[DFT (r2SCAN)] Ta3Ge2Si4 (C2), neutral antisite germanium on the silicon sublattice (next to 2 Ge, 7 Si and 5 Ta), 27-atom cell: density of states within about 0.4 eV of the Fermi energy = 0.294 states/eV per atom
[DFT-LDA] GeSb2Se4 (R3m) (remark: doubtful: the gap is so narrow that the bands may be inverted): electron effective mass m* = 0.14 m_e
[PBE+D3(BJ)] SbBiSeTe2 (R3m), sheet, 1 layer: orientationally averaged effective hole mass (harmonic average) = 0.285 m_e
[PBE+D3(BJ)] Ge2CO2 (I-4m2) (remark: doubtful: differences from other cells or methods may come from unequal k-meshes, smearings or other settings): orientationally averaged effective hole mass (harmonic average) = 0.644 m_e
[r²SCAN+D3(BJ)] NbW3Se8 (Pmm2), neutral Se vacancy (site 4 of 4), 24-atom cell, from the pure elements: defect formation energy = 2.68 eV
[DFT (PBEsol)] Ni2TiAl (Fm-3m): lattice parameter a = 5.826 Å [expt.: a = 5.865 Å (L2_1)]
[DFT (PBE)] nickel tin lead sulfide (Ni3SnPbS2) (R-3m): isotropic shear modulus μ (Hill approximation) = 26.34 GPa, Hill-averaged Young's modulus = 69.04 GPa, C11 = 96.20 GPa, C12 = 53.34 GPa, C13 = 44.81 GPa, C33 = 75.07 GPa
[DFT (PBE)] yttrium scandium nitride (YSc2N3) (Cmcm): enthalpy of formation = -1.70 eV/atom
[r²SCAN+D3(BJ)] W2Mo2S5Se3 (Cm), isolated sheet, 2 layers (remark: doubtful): ionization potential = 4.78 eV
[DFT (PBEsol)] Mn2Au5 (C2/m), (100) surface, 13.5 Å film: surface energy = 1.48 J/m2
[rev-vdW-DF2] ordered SnS0.5Se1.5 (Pm), isolated sheet, 1 layer (remark: doubtful): ionization potential = 6.37 eV
[DFT (PBEsol)] Ni6Cu2AgIn3 (P-6m2): mass per unit volume = 8.440 g cm⁻³, mean nearest-neighbour (NN) spacing = 2.504 Å, lattice parameter a = 4.904 Å, unit cell dimension c = 8.798 Å, avg. distance from Ag to its 13 NNs = 2.918 Å, avg. distance from Cu to its 13 NNs = 3.010 Å
[DFT (PBEsol)] ordered Na0.5Li0.5Ag3 (C2/m), neutral antisite silver on the sodium sublattice, 32-atom cell, from the pure elements (remark: doubtful: it includes the strain energy of another functional's geometry): defect formation energy = -0.04 eV
[DFT (PBE)] GaAlN2 (R3m) (remark: doubtful: it includes the strain energy of another functional's geometry): enthalpy of formation = -0.83 eV/atom
[DFT (PBEsol)] InGaN2 (P3m1), under +2.4% of biaxial strain in the (0001) plane (on the ordered crystal's own axes): calculated largest eigenvalue gap in the neighborhood of the Fermi level = 0.225 eV, calculated HOMO-LUMO energy gap ΔEHL = 0.225 eV [expt.: In0.5Ga0.5N (alloy, wurtzite, P63mc): band gap = 1.75 eV (film, 295 K, optical absorption)]
[DFT (PBEsol)] K2TlLi3I3Br3 (Cm): volume per atom = 30.0 Å^3/atom
[DFT (PBE)] Sc3AlN4 (I4/mmm), neutral Sc vacancy (site 2 of 2), 32-atom cell: average outward relaxation of the first-neighbor shell around the defect = 0.120 Å, maximum host-atom displacement = 0.169 Å
[DFT (r2SCAN)] Hf4Zr2C3N3 (Cm), neutral hafnium-site vacancy (next to 3 C and 3 N), 24-atom cell: density of states within about 0.4 eV of the Fermi energy = 0.137 states/eV per atom
[r²SCAN+rVV10] H2NiO2 (P-3m1), under +0.75% of biaxial strain in the (0001) plane: maximum local spin moment = 1.690 μ_B [expt.: unstrained H2NiO2 (beta, brucite type, P-3m1): ordered moment = 2 μB (powder, for Ni, neutron diffraction)]
[DFT (PBEsol)] Sn2GePb (C2): density of states within about 0.4 eV of the Fermi energy = 0.206 states/eV per atom
[PBE+D3(BJ)] Sb4SeTe5 (C2/m), Zn substituting for Sb (next to 3 Se and 3 Te), 1 in 12: lattice parameter a = 7.231 Å, b-axis length = 4.228 Å, unit cell dimension c = 19.76 Å, mean dopant-site bond length (CN = 6) = 2.896 Å, lattice volume change on a per-atom basis = -1.743 %
[SevenNet-0 (machine-learned potential)] Ta2VC3 (Immm), (010) surface, 8.7 Å film: surface energy = 1.48 J/m2
[SevenNet-0 (machine-learned potential)] scandium cadmium aluminum oxide (ScCdAlO4) (R3m), neutral cadmium-site vacancy, 28-atom cell, from the pure elements: defect formation energy = 4.10 eV
[rev-vdW-DF2] Sn2Ge2SSe3 (Pm), isolated sheet, 1 layer (remark: doubtful): ionization potential = 4.27 eV